First-principles data

* C14H12F12I2N2 [P-1], at 4 GPa: r²SCAN+D3(BJ) volume 9.7 Å³/atom; vs experiment: C14H12F12I2N2 (P-1) at ambient pressure: volume 12.08 Å³/atom (90 K, diffraction)
* CoAu2CuSn4 [P3m1]: DFT (PBEsol) volume 19.7 Å³/atom
* Cu3Ni [P4/mmm]: MS-B86bl volume 11.2 Å³/atom
* Rb2TeCl4Br2 [I4/mmm], +1.6% uniaxial deformation along [110]: HSE06 hybrid DFT volume 33.7 Å³/atom
* TaWGe [P-62m]: r2SCAN meta-GGA volume 16.0 Å³/atom
* La2Pd4Al3Si [P-4m2], +2.4% (100) biaxial strain: HSE06 hybrid DFT volume 19.8 Å³/atom
* Y3Ag4Al2 [C2/m]: HSE06 hybrid DFT volume 22.0 Å³/atom
* ordered HgSe0.8Te0.2 [R3m], +1.5% (0001) biaxial strain: PET-MAD-S 1.6 (machine-learned potential) volume 31.4 Å³/atom